Computed values

Task: estimate the DFT (PBE) result for a 2D sheet of molybdenum disulfide.
Answer: average nearest-neighbor distance 2.412 Å, separation of the outermost nuclei along the surface normal 3.125 Å, a 3.183 Å and mean bond length between the S site and its 3 nearest neighbours 2.412 Å

Q: What does MACE-MPA-0 (machine-learned potential) give for TiNbO4 (Cmmm, orthorhombic) (strained +3.38% in shear between [001] and [010])?
A: The energy relative to the unstrained structure is 3.447 meV atom⁻¹ and the τ_shear is 2.857 GPa.

Q: What does DFT (PBE) give for KPd2O3 (R-3m, rhombohedral) ((0001) biaxial strain, ε = -0.5%)?
A: The calculated band-gap energy is 0.29 eV.

Task: estimate the HSE06@PBE result for sodium carbide (I41/acd, tetragonal) ((001) plane strained biaxially by +2.25%, remaining dimensions unchanged).
Answer: calculated E_g^dir 4.789 eV

Task: estimate the vdW-DF result for Ta2Ag (Cmmm, orthorhombic).
Answer: density of states within about 0.2 eV of the Fermi energy 0.891 states/eV per atom

Q: What does MACE-MPA-0 (machine-learned potential) give for vanadium disulfide (Pnnm, orthorhombic)?
A: The heat of formation is -0.75 eV per atom.

Q: What does DFT (PBEsol) give for BaPbZr2O6 (P4/mmm, tetragonal)?
A: The heat of formation is -2.96 eV per atom.

Task: estimate the SCAN result for ZrNiAuIn (P4mm, tetragonal).
Answer: density of states within about 0.2 eV of the Fermi energy 0.354 states/eV per atom and Fermi velocity averaged over the Fermi surface 6.550 10⁵ m/s

Task: estimate the TASK result for CdHgS2 (P3m1, trigonal).
Answer: calculated E_g^dir 1.379 eV

Q: What does DFT (PBE) give for Sn3SiGe4 (P3m1, trigonal) ((11-20) biaxial strain, ε = -1%)?
A: The strain along the (11-20) plane normal is 1.223 %.

Task: estimate the r2SCAN+D3(BJ)-ATM result for tetragonal germanium dioxide.
Answer: static dielectric constant κ 12.7
Measurements on GeO2 (P42/mnm) find a static permittivity of 14.5 (single crystal, in the basal plane, infrared reflectance).

Q: What does PET-OMat-S (machine-learned potential) give for YZnPb (Imma) (remark: without LO-TO splitting)?
A: The ω_max(Γ) is 185 cm-1.

Q: What does PBE+D3(BJ) give for copper aluminum ditelluride (Amm2, orthorhombic)?
A: The density ρ is 6.017 g/cm3, the average nearest-neighbor distance is 2.677 Å, the a is 3.750 Å, the cell length b is 3.728 Å and the mean bond length between the Cu site and its 5 nearest neighbours is 2.755 Å.
When CuAlTe2 (chalcopyrite, I-42d) is measured, the density is 5.47 g/cm³ (298 K).

Task: estimate the DFT (PBEsol) result for Sr2Bi2O4BrCl (Amm2) (-2.25% biaxial strain in the (001) plane).
Answer: calculated E_g^dir 3.302 eV

Q: What does MACE-MPA-0 (machine-learned potential) give for YLuSi2O7 (C2/m)?
A: The transverse sound velocity v_t of the polycrystalline aggregate is 3.568 km/s and the Debye temperature Θ_D from the average sound velocity is 504.1 K.

Task: estimate the DFT (LDA) result for LiBiHfPbO6 (F-43m, cubic) (at 9 gigapascals).
Answer: volume 12.9 Å³/atom